gas-phase ion-pair formation e⁻ + GaMe2(NH3) → GaMe2⁻ + NH3⁺ + e⁻ | r²SCAN-D4//ωB97X-D3(BJ) (remark: not checked against measurements) | Eth (thermochemical, 0 K) 9.65 eV
trigonal LiNbO3, In_Li defect | r2SCAN (remark: this charge state isn't settled) | nearest-neighbour In–O distance, charge state +1 2.07 Å | displacement of In from the lattice site in charge state +1 0.08 Å
(CH3)3CN adsorbed on Al-terminated Al3Ta(110) | rev-vdW-DF2 (remark: this method missed its lab check) | formation energy E_f with respect to gaseous CH4, NH3 and H2 1.54 eV
zincite (ZnO), vacancy-assisted diffusion of substitutional titanium on zinc sites, path: the lowest for long-range travel within one plane, charge 0 | r2SCAN (remark: a rival form or path lies close; not checked against measurements) | diffusion barrier at -1.5% volume change under isotropic (hydrostatic) strain 1.341 eV | diffusion barrier at +1.5% volume change under isotropic (hydrostatic) strain 1.592 eV | Em at -2% biaxial (001) in-plane strain 1.142 eV | Em at +2% biaxial (001) in-plane strain 1.783 eV | activation energy for migration in the most favorable orientation, uniaxially stressed along [100] to -1% strain 1.367 eV | activation energy for migration in the most favorable orientation, uniaxially stressed along [100] to +1% strain 1.458 eV
non-crystalline HfO2 with 6.7 surface OH groups per square nanometer, reaction O-H* + HfCp2Cl2 → O-Hf(C5H5)Cl2* + CpH (HfCp2Cl2 = dichlorobis(cyclopentadienyl)hafnium) at a full inhibitor layer of acetylacetone (enol) (bound by Hacac + OH* → C5H7O2* + H2O; 3.3 per nm²), surface cell area 1.19 nm², p = 10 Pa | transition-state theory on ωB97M-V//r²SCAN+rVV10 (remark: not checked against measurements; from a constrained structure, not a true saddle; one patch of a glass that a learned potential made; the final products' energy is unknown; with estimated vibrations) | log10 of the net rate per site in s⁻¹ at 150 °C, ignoring competing reactions -41.8 | log10 of the net rate per site in s⁻¹ at 250 °C, ignoring competing reactions -34.2 | log10 of the net rate per site in s⁻¹ at 350 °C, ignoring competing reactions -29.1
clean (0001) facet of Ru, (cyclopentadienyl)tris(dimethylamido)hafnium adsorbed on a full inhibitor layer of methanesulfonic acid (bound by MeSO3H → CH3SO3* + ½ H2; 5.7 per nm²), less one molecule per cell,, surface cell area 1.57 nm², p = 10 Pa | transition-state theory on rev-vdW-DF2//r²SCAN+rVV10 (remark: not checked against measurements; with estimated vibrations) | log10 of the equilibrium fractional coverage by the intact molecule at 250 °C, ignoring reactions -10.6
acidic hydrolysis of [B(OH)3-F]⁻ at the B-F bond by H3O⁺(aq), dissociative route in 1 M etchant with 3 extra explicit solvent waters | ωB97M-V/SMD//B3LYP-D4 (remark: this method missed its lab check) | Gibbs energy of activation at 25 °C taken as the largest increase from the reactants or any preceding minimum 40.6 kJ mol⁻¹ | log10 of the pseudo-first-order Eyring rate constant per bond in s⁻¹ at 25 °C and 1 mol/L etchant 5.7 | Eyring log(k2/M⁻¹ s⁻¹) per bond at 25 °C and infinite dilution 8.0
gaseous GaMe2(iBu)⁺, doublet, cation of: isobutyldimethylgallium | ωB97X-D3(BJ) | Hirshfeld charge of the gallium atom 0.63 e | sum of Hirshfeld atomic charges within each CH3 ligand -0.01 e | Hirshfeld charge on the isobutyl ligand 0.39 e | net Hirshfeld spin population at the Ga site 0.15 | Hirshfeld spin population ρ_spin of each coordinated methyl group 0.05 | Hirshfeld spin population on the isobutyl ligand 0.74
CaHgSn (space group No. 186), r²SCAN geometry | PBEsol | average carrier speed at the Fermi level 5.26 ×10⁵ m/s
the gas-phase dissociative ionization e⁻ + ReMe → Re⁺ + CH3 + 2 e⁻ | CCSD(T)//ωB97X-D3(BJ) (remark: not checked against measurements) | Eth (thermochemical, 0 K) 9.63 eV
InGaZnO4 (space group No. 10), P_O defect, Ga and Zn ordered in rows, charge -1, on the O site with 1 Zn at 1.98 Å and 3 In at 2.15 to 2.17 Å, atom: O with 2 Ga at 1.95 Å and 2 Zn at 2.00 to 2.07 Å, 4.2 Å from the defect | r2SCAN | ground-state partial charge on oxygen from Bader analysis -1.31 e | change in O Bader charge relative to the perfect crystal -0.01 e
HCOOH/NiSi(010) adsorption system, bare substrate, Pnma axes with b < a and b < c, molecularly adsorbed at 0.89 per nm² | vdW-DF2 (remark: not checked against measurements; the thin slab distorts; the surface is metastable, as it has a lower form) | adsorption energy E_ads (negative = exothermic) -1.05 eV
wurtzite-structure GaN containing 4.17 at.% magnesium and 4.17 at.% hafnium relative to total cations, zero pressure, single Ga44Mg2Hf2N48 SQS realization, lowest switching path found with all atoms free to move independently, 48 f.u. | r²SCAN+rVV10 | cell volume per cation at the saddle point 23.58 Å3 | axial ratio c/a at the transition state 1.639 | calculated Eg (at the transition state) 2.14 eV
gaseous Ta(NtBu)Cl3, name: (tert-butylimido)trichlorotantalum | binary-encounter-Bethe (BEB) theory on Hartree-Fock orbitals with an ωB97M-V threshold (remark: not checked against measurements; Hartree-Fock's electronic state may differ from DFT's) | electron-impact ionisation rate coefficient for Maxwellian electrons at kT = 2 eV 4.3e-16 m³/s | electron-impact ionisation rate coefficient for Maxwellian electrons at kT = 3 eV 3.9e-15 m³/s | electron-impact ionisation rate coefficient for Maxwellian electrons at kT = 5 eV 2.9e-14 m³/s | electron-impact ionisation rate coefficient for Maxwellian electrons at kT = 10 eV 1.6e-13 m³/s
atomic nitrogen adsorbed as a layer on Co/Si-terminated CoSi(100), 1.17 nm² surface supercell | r²SCAN+rVV10//rev-vdW-DF2 (remark: not checked against measurements; the surface itself rearranges; at best metastable in rev-vdW-DF2; may be far too high, as forms that rebuild the surface were set aside; the slab's lower magnetic state isn't used) | E_form per adsorbate (mean, 12.8 nm⁻², N2(g) reference) -0.04 eV
Au (space group No. 225), cleavage fracture on a (111) plane decorated with Sn_Au substitutional defects, 3.39 Sn atoms/nm² (1 per 4 primitive surface cells), charge-neutral supercell, cleaved between atomic layers 2.38 Å apart | r2SCAN | energy per unit area to pull the two halves far apart without relaxation 1.393 J/m2
individual Cr atom on the (111) surface of Ir | transition-state theory on PBEsol with r²SCAN+rVV10's prefactor (remark: the same calculation in r2SCAN+rVV10 missed its lab check on barriers) | jump rate per path along the easiest diffusion direction at 25 °C 1.4e+08 s⁻¹ | jump rate per path along the easiest diffusion direction at 100 °C 9.7e+08 s⁻¹ | jump rate per path along the easiest diffusion direction at 250 °C 9.2e+09 s⁻¹ | jump rate per path along the easiest diffusion direction at 400 °C 3.2e+10 s⁻¹
bcc-Mo(211) + 1 C adatom/cell, lateral cell area of 146 Å² | r2SCAN (remark: not checked against measurements) | fraction of reflected electrons with conserved in-plane wavevector 0.62 | fraction of electrons undergoing interband reflection 0.31
gas-phase dissociation n-C4H10⁺ → C2H5⁺ + C2H5, parent molecule: butane | ωB97M-V//ωB97X-D3(BJ) (remark: not checked against measurements) | energy change on dissociation at 0 K 1.55 eV
4H-SiC(0001), with one H on each top Si atom, band of the antisymmetric deformation of CH3 bonded to Si (6 modes per cell) at the reacting site after the step Si-H* + SiMe3(NMe2) → Si-SiMe3* + HNMe2, 1.0 nm² cell | PBEsol (remark: not checked against measurements; the product may have lower forms; rough, from few k-points) | IR intensity per cell summed over both in-plane directions 29 km/mol
beta-Ga2O3, Au_Ga defect, most stable geometry for each charge state | r2SCAN (remark: not checked against measurements) | relaxation volume ΔV_rel of the +1 charge state, Fermi energy at the valence band edge 6.2 Å3 | defect relaxation volume in charge state +1 at EF = E_CBM 13.4 Å3
K3Au5Tl (space group Imma), axes a < c < b | r2SCAN | cell length a 5.629 Å | lattice parameter b 19.933 Å | length of lattice vector c 8.462 Å; vs measured: a = 5.595, b = 19.706, c = 8.43 Å (293 K, diffraction, on the paper's own axes)
the reaction MoO(OH)Cl* → MoOCl* + OH* on Mo/N-terminated β-Mo2N(001) | harmonic transition-state theory on rev-vdW-DF2 (remark: this method missed its lab check on barriers) | log10 k_fwd (s⁻¹) at 200 °C 6.6 | log10 k_fwd (s⁻¹) at 300 °C 7.7 | log10 k_fwd (s⁻¹) at 400 °C 8.4 | common logarithm of the rate constant of the back reaction in s⁻¹ per site, at 300 °C and unit coverages 9.2
amorphous SiO2 with 4.1 OH per nm², reaction [C4H7O2]* + Hf(NMe2)4 → NMe2* + [C4H7O2]Hf(NMe2)3 (Hf(NMe2)4 = tetrakis(dimethylamido)hafnium) at a full inhibitor layer of butanoic acid (bound by nPrCOOH + OH* → C4H7O2* + H2O; 3.4 per nm²), 1.45 nm² cell | rev-vdW-DF2//r²SCAN+rVV10 (remark: not checked against measurements; an unconfirmed saddle; one patch of a glass that a learned potential made; the slab has a lower form) | ΔETS (vs. separated reactants) 0.85 eV | Ea from the adsorbed state 1.60 eV